Computed values

Within DFT (r2SCAN), Hf3GeO8 (Pmmm) is found to have a calculated smallest direct gap of 1.605 eV.

Within DFT (PBE), cubic RuCo2 intermetallic (Fm-3m) is found to have an energy of formation of 0.75 eV/atom.

B3 ZnO was studied in DFT (PBEsol), where its volume equals 11.8 Å³/atom. In experiments on ZnO (P63mc), the volume is 11.90 Å³/atom (298 K, diffraction).

Within PET-OMAD-S (machine-learned potential), monoclinic GeSiS2Se2 (C2) (ordered C2 structure with 50% unlike-atom pairs) is found to have an energy relative to the C2 order with 67% unlike pairs of 1.088 meV/atom.

Within rVV10, tetragonal ordered Hf0.25Zr0.75O2 (I-42m) (at 12 gigapascals) is found to have a calculated smallest direct gap of 4.148 eV.

hexagonal Nb4CN3 (P-6m2) was studied in DFT (PBEsol), where its calculated band gap equals 0.00 eV.

Within rev-vdW-DF2, trigonal AlBNSb (P3m1) (with the lattice vectors of AlBNAs) is found to have a mean distance to the nearest neighbour of 2.087 Å and a mean distance from the Sb site to its 9 nearest neighbours of 2.819 Å.

zinc-blende BeS (F-43m) was studied in DFT (r2SCAN) (remark: without LO-TO splitting), where its top optical phonon equals 564 cm-1.

Within EAM (force field), NiCu7 (Fm-3m) (+2% biaxial strain in the (001) plane, other dimensions held) is found to have an energy relative to the unstrained cell of 8.551 meV/atom and a mean in-plane stress, positive in tension of 5.649 GPa.

Within GW (G0W0@PBE), 2H-Si0.5Ge0.5 is found to have a calculated band gap of 0.85 eV. Experiment gives Si0.5Ge0.5 (alloy, amorphous) an optical gap of 1.45 eV (film, hydrogenated a-Si,Ge:H, about 50 at.% Ge, glow discharge, Tauc plot).

trigonal Ga5AlAs5Bi (P3m1) was studied in MACE-MPA-0 (machine-learned potential), where its elastic constant C44 equals 21.68 GPa, its Poisson's ratio (Hill average) equals 0.308, its longitudinal speed of sound in a polycrystal equals 4.154 km/s, its transverse speed of sound in a polycrystal equals 2.189 km/s and its elastic Debye temperature equals 249.1 K.

orthorhombic GeTeO4 (Cmmm) (with the lattice vectors of SnTeO4) was studied in DFT (PBEsol), where its mean distance to the nearest neighbour equals 2.048 Å and its mean distance from the Ge site to its 6 nearest neighbours equals 2.031 Å.

cubic copper selenide (Cu2Se) (Pn-3m) was studied in PBE+U, where its shear modulus (Hill average) equals 2.17 GPa, its Young's modulus (Hill average) equals 6.39 GPa, its elastic constant C11 equals 45.24 GPa, its elastic constant C12 equals 43.40 GPa and its elastic constant C44 equals 3.79 GPa.

Within DFT (PBEsol), rutile SnO2 (P42/mnm) (under uniaxial strain of +1.5% in the [001] direction) is found to have a lowest optical phonon at the zone centre (negative if imaginary) of 106.7 cm⁻¹.

Within DFT (PBE), monoclinic indium aluminum oxide (InAlO3) (Cc) (under uniaxial strain of +3% in the [010] direction) is found to have a lattice constant a of 9.760 Å, a lattice constant b of 6.319 Å, a lattice constant c of 5.424 Å, a density of 4.037 g/cm³, a mean distance to the nearest neighbour of 1.840 Å and a shortest distance from In to its first shell of neighbours of 2.090 Å.

monoclinic titanium vanadium oxide (Ti3VO8) (Cm) ((001) in-plane biaxial strain of -1.5%) was studied in DFT (PBE), where its net moment equals 0.08 μB/atom.

monoclinic SnSi5Ge6 (C2) was studied in DFT (r2SCAN), where its lowest optical phonon at the zone centre (negative if imaginary) equals 81.82 cm⁻¹.

Within PW91, fcc Hf is found to have a density of states within about 0.2 eV of the Fermi level of 1.304 states/eV per atom and a mean Fermi velocity of 4.870 10⁵ m/s.

Within DFT-LDA, monoclinic copper gallium chloride (CuGaCl4) (C2/m) (remark: doubtful) is found to have a hole mass (harmonic mean over directions) of 5.138 m_e.

tetragonal barium titanium tin oxide (Ba2TiSnO6) (P4/mmm) was studied in MACE-MPA-0 (machine-learned potential), where its elastic constant C44 equals 92.23 GPa.

Within DFT (PBE), CsBiSeTe (Pmm2) is found to have an energy of formation of -0.51 eV/atom.

Within PET-OMat-S (machine-learned potential), ThAu2Al2 (P4/nmm) (-0.75% biaxial strain in the (110) plane) is found to have a volume of 20.2 Å³/atom.

trigonal ordered MoS0.5Se1.5 (P-3m1) (ordered P-3m1 structure with 20% unlike-atom pairs) was studied in PET-OMAD-S (machine-learned potential) (remark: doubtful: it includes the strain energy of another functional's geometry), where its energy of formation equals -0.77 eV/atom.

tiemannite (HgSe) ((111) in-plane biaxial strain of -2.4%) was studied in Stillinger-Weber (force field), where its lowest optical phonon at the zone centre (negative if imaginary) equals 220.1 cm⁻¹.